DFT results

DFT (LDA) gives AlB2N2As (Cm) an enthalpy of formation of -0.6 eV atom⁻¹. HSE06@PBE gives an isolated sheet of In2S3 (indium sulphide) a computed band gap Eg of 1.8 eV. DFT (r2SCAN) predicts that AgAu2Zr5Hf (Fmm2, #42) (+4.5% isotropic strain within the (001) plane) has a mean atomic volume of 22 Å³ per atom. DFT (PBEsol) predicts that Li3Zn (I4/mmm) has an electronic density of states near the Fermi level (within about 0.2 eV) of 0.390 states/eV per atom and an average electron speed at the Fermi level of 8.225 10⁵ m/s. DFT (PBEsol) predicts that TaAlK4Cl12 (R-3m, #166) (+0.8% isotropic strain within the (10-10) plane) has a hole effective mass mh* harmonically averaged over directions of 2.053 mₑ, an energy difference ΔE with respect to the unstrained lattice of -0.288 meV atom⁻¹ and a ⟨σ∥⟩ (tension positive) of 0.149 GPa. DFT (PBEsol) gives FeMnB2 (P21/m, #11) (+1% equibiaxial strain in (001), other strain components zero) a magnetization M of 0.8 Bohr magnetons per atom. As measured, unstrained FeMnB2 (alloy, Pnma) has a saturation moment per atom of 0.6816 μB (magnetometry). MACE-MPA-0 (machine-learned potential) gives AlScAs2 (I41/amd, #141) (remark: without LO-TO splitting) a maximum zone-center phonon frequency (no LO-TO splitting) of 270 cm⁻¹. PET-MAD-S 1.6 (machine-learned potential) predicts that ZrGe2N4 (R3m, #160) has an enthalpy of formation of -0.5 eV atom⁻¹. MACE-MPA-0 (machine-learned potential) predicts that SrPbHfZrO6 (R3m) has an enthalpy of formation of -3.0 eV atom⁻¹. PW91 predicts that Li4TeO5 (P-1) (-1.5% biaxial strain in the (010) plane) has a hole effective mass mh* harmonically averaged over directions of 2.075 mₑ. DFT (PBE) gives B3SbP2 (Cc, #9) a volumetric mass density of 4.385 g cm⁻³, an avg. NN distance rNN of 2.007 Å, an a-axis length of 5.851 Å, a b-axis length of 10.15 Å, a c of 5.833 Å and an angle β between the conventional lattice vectors a and c of 109.1 degrees. MACE-MPA-0 (machine-learned potential) predicts that Nb3Mo3C4 (P4mm) (+0.8% biaxial strain in the (001) plane) has an energy difference ΔE with respect to the unstrained lattice of 2.767 meV atom⁻¹ and a ⟨σ∥⟩ (tension positive) of 4.413 GPa. DFT (PBE) gives Sn4V3Cu4 (Immm, #71) an enthalpy of formation of 0.3 eV atom⁻¹. DFT (r2SCAN) gives WC-type NbN (P-6m2) (-0.5% uniaxial strain along [0001]) a mean atomic volume of 11 Å³ per atom. When unstrained NbN (P-6m2) is measured, the volume is 10.44 Å³/atom (diffraction). DFT (PBE) predicts that ordered Si0.125Ge0.875 (Amm2, #38) (+2% [010] uniaxial strain, lateral dimensions fixed) has a minimum optical phonon frequency ω_min at the Γ point (imaginary modes negative) of 61.16 cm⁻¹. r2SCAN+rVV10 gives HfSiO4 (P-6m2) (-4.5% biaxial strain in the (0001) plane) a hole effective mass mh* harmonically averaged over directions of 1.731 mₑ, an energy difference ΔE with respect to the unstrained lattice of 40.76 meV atom⁻¹ and a ⟨σ∥⟩ (tension positive) of -6.024 GPa. HSE06@PBE gives Nb2Li16N8O (R-3, #148) a computed band gap Eg of 4.5 eV. WC gives rock-salt niobium(IV) carbide a DOS at EF of 0.376 states/eV per atom and an average electron speed at the Fermi level of 8.003 10⁵ m/s. AM05 gives Hf2LaKO6 (Fm-3m, #225) an effective mass of electrons of 3.23 mₑ. r2SCAN+D3(BJ) predicts that Al2B2Sb3P (P-6m2, #187) (remark: doubtful: it relaxed to a cell whose proportions differ from the given one's by over 8%) has an enthalpy of formation of 0.7 eV atom⁻¹. MACE-MPA-0 (machine-learned potential) gives ZnMg2O3 (C2/m, #12) (C2/m ordering, 44% unlike pairs) a relative energy vs. the C2/m ordering with 50% heteroatomic pairs of 3.042 meV atom⁻¹. DFT (PBEsol) predicts that SnGe2O6 (C222, #21) has a mean atomic volume of 18 Å³ per atom. DFT (PBEsol) predicts that CuCo7Ta4 (C2/m, #12) (+1% equibiaxial strain in (100), other strain components zero) has an electronic density of states near the Fermi level (within about 0.4 eV) of 1.371 states/eV per atom, an energy difference ΔE with respect to the unstrained lattice of 4.408 meV atom⁻¹ and a ⟨σ∥⟩ (tension positive) of 5.932 GPa. WC predicts that wurtzite ZnO (P63mc) (+3% biaxial strain in the (0001) plane, other dimensions held) (remark: without LO-TO splitting) has a maximum zone-center phonon frequency (no LO-TO splitting) of 497 cm⁻¹. Measurements on ZnO (P63mc) find a highest zone-centre phonon of 552 cm⁻¹ (the silent B1 mode, at 10 K, by inelastic neutron scattering, on a single crystal).